Calculated properties

EAM (force field) predicts that WPdPt [Cmcm] has a V/N of 16 A^3/atom.
N12 gives B₂Al₄P₅As [P3m1] (+1.5% (0001) biaxial strain) a V/N of 18 A^3/atom.
HSE06 gives Ba₂HgSOBr₂ [Cm] a V/N of 32 A^3/atom.
r2SCAN predicts that LaSc3N4 [P4/mmm] has a V/N of 13 A^3/atom.
PBEsol predicts that TiAg [Pm-3m] has a V/N of 17 A^3/atom. As measured, TiAg (P4/mmm) has a volume of 17.17 Å³/atom (diffraction).
PBEsol+D3(BJ) predicts that In₃GaPSb₃ [Pm] has a V/N of 30 A^3/atom.
LDA gives TiCuAl₂ [P4/mmm] a V/N of 14 A^3/atom.
r²SCAN+SOC predicts that WTaMo₄ [Cmmm] has a V/N of 16 A^3/atom.
PBEsol predicts that CrCo₂Ni₂ [C2/m] (remark: doubtful) has a V/N of 10 A^3/atom.
PBEsol gives YRh4CuGa2 [P4/mmm] a V/N of 14 A^3/atom.
HISS predicts that Ni₄NbWAl₆ [C2/m] has a V/N of 13 A^3/atom.
vdW-DF3-opt1 gives AuPt₂Zn [I-4m2] (-3% (001) biaxial strain) a V/N of 15 A^3/atom.
PBEsol predicts that Ta₂W₂Mo [I4mm] (uniaxial strain ∥ [100]: +2%) has a V/N of 16 A^3/atom.
PET-OMAD-S+D3(BJ) (machine-learned potential) gives Cl₃F [Cmc2₁] (at 4 gigapascals) a V/N of 18 A^3/atom.
r2SCAN predicts that ordered Ga₀.₂₅Al₀.₇₅As [P-43m] (-1.5% (001) biaxial strain) has a V/N of 22 A^3/atom.
AM05 gives Li₂PtIn [F-43m] a V/N of 16 A^3/atom.
vdW-DF2 predicts that cubic double perovskite Sr₂AlNbO₆ has a V/N of 13 A^3/atom.
r2SCAN predicts that ordered ZnS₀.₅Se₀.₅ [P3m1] has a V/N of 21 A^3/atom.
PBEsol predicts that ilmenite-type MgGeO3 [R-3] (+0.5% uniaxial strain along [0001]) has a V/N of 10 A^3/atom. Experiment gives unstrained MgGeO3 (R-3) a volume of 9.67 Å³/atom (diffraction).
PBEsol gives Nb₂W₂CN₃ [Pm] a V/N of 10 A^3/atom.
GFN1-xTB (tight binding) predicts that GaAl₃PAs₃ [Cm] has a V/N of 22 A^3/atom.
r²SCAN+rVV10+SOC predicts that YCuZn₅ [P4/mmm] has a V/N of 17 A^3/atom.
r²SCAN+D4 gives Li₂CuGaF₆ [C2/m] a V/N of 11 A^3/atom.
rigid-ion Morse (force field) predicts that zircon (ZrSiO₄) (+3% (110) biaxial strain) has a V/N of 11 A^3/atom. Experimentally, unstrained ZrSiO4 (I41/amd) has a volume of 10.93 Å³/atom (diffraction).
HSE06 gives InGa₃NAs₃ [Pm] (+1% (010) biaxial strain) a V/N of 21 A^3/atom.
SCAN+rVV10 predicts that Cs2Rb2CdP2 [R-3m] has a V/N of 42 A^3/atom.
r2SCAN gives ZrPtZn [P-62m] a V/N of 17 A^3/atom.
r2SCAN gives Li₅InO₄ [P2/m] a V/N of 9 A^3/atom.
GFN1-xTB (tight binding) predicts that AlB₅N₆ [P3m1] (+0.75% (0001) biaxial strain) has a V/N of 7 A^3/atom.
GAM predicts that ZrV4W [F-43m] has a V/N of 15 A^3/atom.
vdW-DF2 gives AlInGaBAs₄ [Pm] a V/N of 24 A^3/atom.
PBEsol gives IrPS [P2₁3] a V/N of 15 A^3/atom.